Calculated properties

Experiment gives MgCr2O4 (Fd-3m) a volume of 10.33 Å³/atom (diffraction). We ran r2SCAN, at 300 K with vibrations on magnesiochromite (magnesium chromite) and found that its V(300 K) from r2SCAN with phonon contributions is 10.43 Å³ per atom. When SrRh5P2 (Immm) is calculated with r2SCAN, at 300 K with vibrations, the V(300 K) from r2SCAN with phonon contributions is 15.96 Å³ per atom.